First-principles data

Within vdW-DF-cx, germanium monosulfide (GeS) (space group Imma) (at p = 6 GPa) is found to have a volume of 22.5 Å³ per atom. Experimentally, GeS (Pnma) at ambient pressure has a volume of 20.54 Å³/atom (diffraction).
silicon diselenide (SiSe2) (space group Ibam) (at p = 2 GPa) was studied in r²SCAN+D3(BJ), where its median energy of the optical transitions equals 6.423 eV.